| crystal | space group | system | method | remark | result | experiment |
|---|---|---|---|---|---|---|
| ScIrSi3 | I4mm | - | HSE | - | elastic stiffness c33 276.4 GPa; elastic stiffness c44 43.46 GPa; ν (Hill average) 0.349; longitudinal sound velocity v_l (polycrystalline) 5.623 km/s; transverse elastic wave velocity in the polycrystal 2.707 km/s; Debye temperature Θ_D from the average sound velocity 358.9 K | - |
| BaPdO3 | Pm-3m | - | HSE | doubtful: it includes the strain energy of another functional's geometry | total-energy difference E − E_P63mc 230.9 meV per atom | - |
| Fe2Co3Ge | P-3m1 | - | HSE | - | calculated electronic band gap 0.00 eV | - |
| ordered Y3Sn0.5Si0.5C | Fm-3m | - | r²SCAN | - | lowest zone-center optical phonon frequency (negative if imaginary) 43.96 1/cm | - |
| Gd2Ru3Pt | R-3m | - | GGA-PBEsol | - | mass per unit volume 12.79 g cm⁻³; average nearest-neighbor distance 2.776 Å; lattice parameter along the a axis 5.209 Å; unit cell dimension c 13.47 Å; average distance from the Gd site to its 16 nearest neighbors 3.147 Å | - |
| GeSi5C5Sn | P3m1 | - | GGA-PBEsol | - | average DOS within approximately ±0.4 eV of the Fermi level 0.127 states/eV per atom; shear modulus (VRH average) 75.27 GPa; Young's modulus E in the Hill approximation 195.9 GPa; elastic stiffness c11 289.2 GPa; elastic stiffness c12 73.84 GPa; elastic stiffness c13 98.99 GPa | - |
| GaAl3AsSb3 | Amm2 | - | r²SCAN | - | calculated electronic band gap 0.18 eV | - |
| VWGe4 | C2/m | - | HSE12 | - | V/N 14.5 Å^3/atom | - |
| ordered Cd0.5Hg0.5S | I-42d | - | GGA-PBEsol | - | heat of formation -0.42 eV per atom | - |
| ordered Sn0.25Si0.375Ge0.375 | Pm | uniaxial ε_[001] = +2%, ε_⊥ = 0 | GFN1-xTB (tight binding) | - | lowest zone-center optical phonon frequency (negative if imaginary) 36.75 1/cm | - |
| Nb2MoAu | P4/mmm | - | HSE | - | average DOS within approximately ±0.2 eV of the Fermi level 0.738 states/eV per atom; average electron speed at the Fermi level 4.175 10⁵ m/s | - |
| RbK3AuICl2 | Pm | - | SOGGA | - | one-third of the trace of the high-frequency dielectric tensor 2.903; static refractive index n(0) averaged over directions 1.704 | - |
| HgI2Br | P1 | - | SCAN+rVV10 | - | calculated electronic band gap 2.01 eV | - |
| Sc2S3 | R-3 | at a pressure of 1 GPa | GGA-PBEsol | without LO-TO splitting | top zone-centre optical mode 356 1/cm | - |
| NiAsS | Pmn21 | - | HSE03+SOC | - | calculated electronic band gap 0.00 eV | - |
| InGa3AlSb5 | Imm2 | - | PET-OMat-S (machine-learned potential) | - | Debye temperature Θ_D from the average sound velocity 233.2 K | - |
| Ti4BO | P2/m | - | HSE | - | Debye temperature Θ_D from the average sound velocity 546.6 K | - |
| LaPt2AgSi2 | P-3m1 | - | MACE-MPA-0 (machine-learned potential) | - | compression modulus 118 GPa | - |
| antiperovskite Sc3InN | Pm-3m | -2% uniaxial strain along [111] | r²SCAN | - | V/N 17.5 Å^3/atom | unstrained Sc3InN (Pm-3m): volume = 17.60 Å³/atom (diffraction) |
| HfWSi | P4/nmm | - | GGA-PBEsol | - | V/N 16.6 Å^3/atom | - |
| Zr2InC | R3m | on the lattice of Nb2InC | r²SCAN | - | ab-plane ρ × λ 14.74 10⁻¹⁶ Ω m²; product of resistivity and electron mean free path along the c direction 123.9 10⁻¹⁶ Ω m² | - |
| Cr2AlB | P63/mmc | - | PET-OMat-S (machine-learned potential) | - | lowest zone-center optical phonon frequency (negative if imaginary) 107.4 1/cm | - |
| ordered Ga0.25Sc0.25In0.5N | Cm | (100) plane strained biaxially by +2% | GGA-PBEsol | - | strain-induced change in total energy 11.44 meV per atom; average in-plane stress (σ_xx + σ_yy)/2 (tensile > 0) 7.703 GPa | - |
| TiS2 | P42/mnm | at a pressure of 6 GPa | vdW-DF3-opt2 | without LO-TO splitting | top zone-centre optical mode 435 1/cm | - |